Computed values

With vdW-DF3-opt2, we obtain for PdPtSi [F-43m] a volume of 15.4 Å³/atom.
Calculations on Ta4HfNb3C4 [P1] with SevenNet-l3i5 (machine-learned potential) yield a volume of 14.4 Å³/atom.
With DFT-PBEsol, we obtain for Ba1 O6 Ta2 [P-31m] (biaxially strained by -1.5% in the (11-20) plane) a volume of 15.1 Å³/atom.
With DFT (LDA), we obtain for Mg1 Zn5 [R32] a volume of 14.6 Å³/atom.
With r²SCAN0, we obtain for anatase HfO2 [I41/amd] (at 12 GPa) a volume of 12.9 Å³/atom. Experiment gives HfO2 (P21/c) at ambient pressure a volume of 11.53 Å³/atom (diffraction).
With rSCAN, we obtain for Pd1 Pt1 Te4 [P-3m1] a volume of 25.5 Å³/atom.
With DFT (r2SCAN), we obtain for In1 Sc1 Te1 [P4/nmm] a volume of 31.0 Å³/atom.
With r²SCAN+SOC, we obtain for Cd4 S1 Se2 Te1 [R3m] a volume of 29.4 Å³/atom.